Simulation summary

zinc-blende GaSb in F-43m
functional: LAK
calculated energy gap: 0.73 eV
expt.: band gap = 0.8 eV (80 K, optical absorption edge)

ordered Ga0.4Al0.6As, thin (100)-oriented layer, t_film ≈ 8 Å, surface ∥ parent {110}_cubic, outermost As → Sb
functional: PBE0@PBE
calculated energy gap: 1.79 eV

ordered Sc0.75In0.25N in Cmmm, #65
functional: DFT-HSE06
calculated energy gap: 1.83 eV

diamond (C), (110) slab, H-passivated thin film, t = 7.5 Å
functional: SCC-DFTB+LJ (tight binding)
calculated energy gap: 7.46 eV
expt.: bulk C (diamond, Fd-3m): band gap = 5.5 eV (bulk)

ordered Hg0.5Mg0.5Se0.5Te0.5 in R3m, #160
functional: PBE+D3(BJ)
calculated energy gap: 0.35 eV

TiGe in P63/mmc, #194, (0001) slab, thickness t = 12.7 Å
functional: DFT (LDA)
calculated energy gap: 0.00 eV

ordered Ga0.4Al0.6P0.6As0.4 in Cm, #8, (010) slab, thickness t = 7.8 Å
functional: DFT-PBEsol
calculated energy gap: 1.12 eV

ordered Mg0.5Zn0.5O in P4/mmm, #123, (110) slab, thickness t = 6.4 Å
functional: HSE06@PBE
calculated energy gap: 2.91 eV
expt.: Mg0.5Zn0.5O (alloy, P63mc): band gap = 4.5 eV (film)

hexagonal WSi2 in P6222, #180, (0001) slab, thickness t = 8.8 Å
functional: DFT-PBE
calculated energy gap: 0.00 eV
expt.: WSi2 (hexagonal, P6222): band gap = 0.4 eV (film, resistivity vs temperature)

ordered AlP0.5As0.5 in Pmn21, #31, (110) slab, thickness t = 3.4 Å
functional: DFT-PBE
calculated energy gap: 2.67 eV

Sb2Se2Te in R-3m, #166, two-dimensional crystal, number of layers: 1
functional: r2SCAN+rVV10
calculated energy gap: 1.08 eV

BN, thin (110)-oriented layer, slab thickness of about 8 Å
functional: HSE06@PBE
calculated energy gap: 3.91 eV

rhombohedral GeSe in R3m
functional: DFT-HSE06
calculated energy gap: 0.67 eV
expt.: GeSe (orthorhombic, Pnma): band gap = 1.1 eV (indirect)

ordered Al0.25In0.75P in P-43m, #215
functional: GLLB-SC
calculated energy gap: 2.38 eV
expt.: Al0.25In0.75P (alloy, P63mc): band gap = 2.05 eV (nanostructure, 300 K, cathodoluminescence)

α-MoTe2
functional: DFT (LDA)
calculated energy gap: 0.65 eV
expt.: band gap = 0.88 eV (2H, 300 K, infrared measurement at ambient conditions)

SnSi2C3 in Imm2, (100) surface, 8.1 Å film
functional: DFT (LDA)
remark: doubtful: the gap is so narrow that the bands may be crossed or inverted
calculated energy gap: 0.02 eV

TiHf2N3 in Immm, #71, (001) slab, thickness t = 9.4 Å
functional: DFT-PBEsol
calculated energy gap: 0.00 eV

Ga2AlIn3P2As4 in C222, #21
functional: HSEsol
calculated energy gap: 0.96 eV

Si5C2Ge3 in I-4m2
functional: DFT-PBEsol
calculated energy gap: 0.00 eV

FeBC in P63mc, #186, (10-10) slab, thickness t = 4.7 Å
functional: DFT (LDA)
calculated energy gap: 0.00 eV

Zr3Hf3SiC2N3 in Cm, #8, (010) slab, thickness t = 10.0 Å
functional: DFT-r2SCAN
calculated energy gap: 0.00 eV

ZnCuO2 in P3m1, #156, (11-20) slab, thickness t = 8.0 Å
functional: PBE+U
calculated energy gap: 0.00 eV

CuRu3 in P-6m2, #187
functional: DFT-PBE
calculated energy gap: 0.00 eV

WTiSi4 in Amm2, #38, (010) slab, thickness t = 10.0 Å
functional: DFT-r2SCAN
calculated energy gap: 0.00 eV